DFT results

[DFT (r2SCAN)] HfRuSi₂ (#71): average volume per atom = 15.0 Å³/atom
[DFT (r2SCAN)] PbMgCr₂O₈ (#164): average volume per atom = 14.6 Å³/atom
[DFT (r2SCAN)] Sc₃Mg (#194): average volume per atom = 24.3 Å³/atom
[DFT (r2SCAN)] Hf2TiRh5 (Pbam): average volume per atom = 15.5 Å³/atom
[DFT (r2SCAN)] CuZnGa3 (C2/m): average volume per atom = 16.4 Å³/atom
[r2SCAN+rVV10] La₃AgSiTe₇ (#173): average volume per atom = 31.6 Å³/atom
[DFT (r2SCAN)] Sr₃Rh₃Ga₈ (#71): average volume per atom = 19.9 Å³/atom
[DFT (r2SCAN)] Rb₂ZnF₅ (#123): average volume per atom = 18.4 Å³/atom
[r2SCAN+rVV10] CsRbCuBr₄ (#11): average volume per atom = 34.4 Å³/atom
[DFT (r2SCAN)] MgPdIn (#62): average volume per atom = 18.6 Å³/atom
[r2SCAN+rVV10] C₁₄H₁₄N₄S₄ (#15): average volume per atom = 11.0 Å³/atom
[DFT (r2SCAN)] CrGa3 (P42/mnm): average volume per atom = 16.7 Å³/atom
[r2SCAN+rVV10] Fr₃InBi₂ (#72): average volume per atom = 50.5 Å³/atom
[DFT (r2SCAN)] InTa(PO₄)₂(SO₄) (#9): average volume per atom = 14.6 Å³/atom
[r2SCAN+rVV10] Lu(NO₃)(OH)₂ (#4): average volume per atom = 9.2 Å³/atom
[r2SCAN+rVV10] C₁₇H₁₃F₄NOS (#2): average volume per atom = 9.6 Å³/atom
[DFT (r2SCAN)] ScAs3O9 (Cc): average volume per atom = 14.8 Å³/atom
[DFT (r2SCAN)] Ti₄FePt₅ (#123): average volume per atom = 15.4 Å³/atom
[r2SCAN+rVV10] NaTl₂PS₄ (#121): average volume per atom = 24.7 Å³/atom
[DFT (r2SCAN)] CaBi₂TiO₆ (#146): average volume per atom = 14.1 Å³/atom
[DFT (r2SCAN)] V₄CAs₂N (#164): average volume per atom = 11.8 Å³/atom
[DFT (r2SCAN)] Y₄ScSe₄ (#87): average volume per atom = 24.8 Å³/atom
[DFT (r2SCAN)] CaCuSiO₄·H₂O (#14): average volume per atom = 10.5 Å³/atom; vs observed: volume = 10.56 Å³/atom (diffraction)
[DFT (r2SCAN)] Y₅PdSe₄ (#12): average volume per atom = 24.2 Å³/atom